Crystal, Space group, System, Method, Volume [Å³ per atom], measured
orthorhombic In₄NAs₃, "Pmm2, orthorhombic", +2% equibiaxial strain in (010), LDA, 24.4, -
hexagonal RbF, "P6₃/mmc, hexagonal", -, GGA-PBE, 28.5, RbF (Fm-3m): volume = 22.43 Å³/atom (diffraction)
rocksalt TiN, -, +3% [001] uniaxial strain, MEAM (force field), 9.7, unstrained TiN (Fm-3m): volume = 9.49 Å³/atom (diffraction)
hexagonal diamond Si, P63/mmc, -, Stillinger-Weber (force field), 20.0, Si (Fd-3m): volume = 20.02 Å³/atom (diffraction)
Ta6VC7, Immm, -, r2SCAN+rVV10, 10.8, -
monoclinic ZrTiO₄, "P2/c, monoclinic", -, rigid-ion Morse (force field), 12.8, -
hunchunite (Au₂Pb), -, +2% equibiaxial strain in (001), PET-OMat-S (machine-learned potential), 22.3, unstrained Au2Pb (Fd-3m): volume = 20.75 Å³/atom (diffraction)
BaMn8P4, C2/m, -, GGA-PBE, 14.6, -
Cd4SSeTe2, Pm, -, PBE+D3(BJ), 30.9, -
monoclinic W₂GeSiO₈, "C2/m, monoclinic", -, LAK, 10.0, -
rhombohedral In₄PAs₂Sb, "R3m, rhombohedral", -1.5% equibiaxial strain in (0001), PET-OMat-S (machine-learned potential), 29.9, -
tetragonal Cr₄MnFeB₄, "P4/m, tetragonal", +0.75% [001] uniaxial strain, GGA-PBEsol, 8.6, -